{"compound": "rock-salt PbTe", "method": "B3LYP", "calculated band gap [eV]": 1.70, "experimental value": "band gap 0.32 eV (direct)"}
{"compound": "Cu3LaAl2O6", "space_group": "C2/m", "method": "revPBE", "calculated band gap [eV]": 2.01}
{"compound": "rutile SnO2", "system": "pressurized to 12 GPa", "method": "GW (G₀W₀@PBE)", "calculated band gap [eV]": 3.06, "experimental value": "SnO2 (rutile, P42/mnm) at ambient pressure: band gap 3.7 eV"}
{"compound": "NiAgRu2", "space_group": "I4/mmm", "method": "PBEsol", "calculated band gap [eV]": 0.00}
{"compound": "KLiTe", "space_group": "P4/nmm, No. 129", "system": "pressurized to 1 GPa", "method": "r2SCANh", "calculated band gap [eV]": 3.92}
{"compound": "ScInAlN3", "space_group": "P3m1, No. 156", "method": "HSE03", "calculated band gap [eV]": 2.66}
{"compound": "Ni3N", "space_group": "P6322", "method": "HSEsol", "calculated band gap [eV]": 0.00}
{"compound": "cristobalite-type BPO4", "space_group": "I-4, No. 82", "system": "biaxially strained by -1.5% in the (100) plane", "method": "PBEsol", "calculated band gap [eV]": 7.40}
{"compound": "ordered Ga0.5Al0.5P0.5Sb0.5", "space_group": "Pmm2, No. 25", "system": "uniaxial strain ε = -3.6% along [010]", "method": "PBEsol", "calculated band gap [eV]": 0.00}
{"compound": "Sc2InN3", "space_group": "I4/mmm, No. 139", "system": "uniaxial strain ε = +2.4% along [001]", "method": "HSE06", "calculated band gap [eV]": 1.52}
{"compound": "CuAu-ordered Ga0.5Al0.5As", "space_group": "P-4m2, No. 115", "method": "HSE06@PBE", "calculated band gap [eV]": 1.77}
{"compound": "GaAl2BN4", "space_group": "I-42m", "method": "PBE", "calculated band gap [eV]": 3.10}
{"compound": "InGaAlN3", "space_group": "P3m1, No. 156", "system": "biaxially strained by -2.4% in the (0001) plane", "method": "HSE06@PBE", "calculated band gap [eV]": 1.89}
{"compound": "ordered Mg0.5Zn0.5O", "space_group": "P4/mmm, No. 123", "system": "biaxially strained by +1.2% in the (001) plane", "method": "PBEsol", "calculated band gap [eV]": 1.45, "experimental value": "Mg0.5Zn0.5O (alloy, P63mc): band gap 4.5 eV (film)"}
{"compound": "LiMgPdCd", "space_group": "F-43m, No. 216", "method": "r2SCAN", "calculated band gap [eV]": 0.00}
{"compound": "ordered LiAl0.5Ga0.5Te2", "space_group": "I-4, No. 82", "method": "r2SCAN", "calculated band gap [eV]": 2.02}
{"compound": "TiGeSi", "space_group": "Fdd2, No. 43", "method": "LDA", "calculated band gap [eV]": 0.00}
{"compound": "ε-Ti2N", "space_group": "P42/mnm, No. 136", "system": "biaxially strained by +1.2% in the (001) plane", "method": "LDA", "calculated band gap [eV]": 0.00}
{"compound": "InSb-I", "method": "r2SCANh", "calculated band gap [eV]": 0.60, "experimental value": "band gap 0.18 eV (zincblende, 298 K)"}
{"compound": "AgAlO2", "space_group": "P63/mmc", "system": "at 8 GPa", "method": "r2SCAN", "calculated band gap [eV]": 2.11, "experimental value": "AgAlO2 (Pna21) at ambient pressure: band gap 2.95 eV (powder)"}
{"compound": "RbLiO", "space_group": "P4/nmm, No. 129", "method": "r2SCAN", "calculated band gap [eV]": 1.51}
{"compound": "BaMg2Sb2", "space_group": "P-3m1, No. 164", "method": "GW (G₀W₀@PBE)", "calculated band gap [eV]": 1.37}
{"compound": "rock-salt CaS", "space_group": "Fm-3m", "system": "at 1 GPa", "method": "HSE06", "calculated band gap [eV]": 3.49, "experimental value": "CaS (Fm-3m) at ambient pressure: band gap 4.4 eV"}
{"compound": "rock-salt CsF", "system": "pressurized to 1 GPa", "method": "GW (G₀W₀@PBE)", "calculated band gap [eV]": 8.42, "experimental value": "CsF (rocksalt, Fm-3m) at ambient pressure: band gap 9.9 eV"}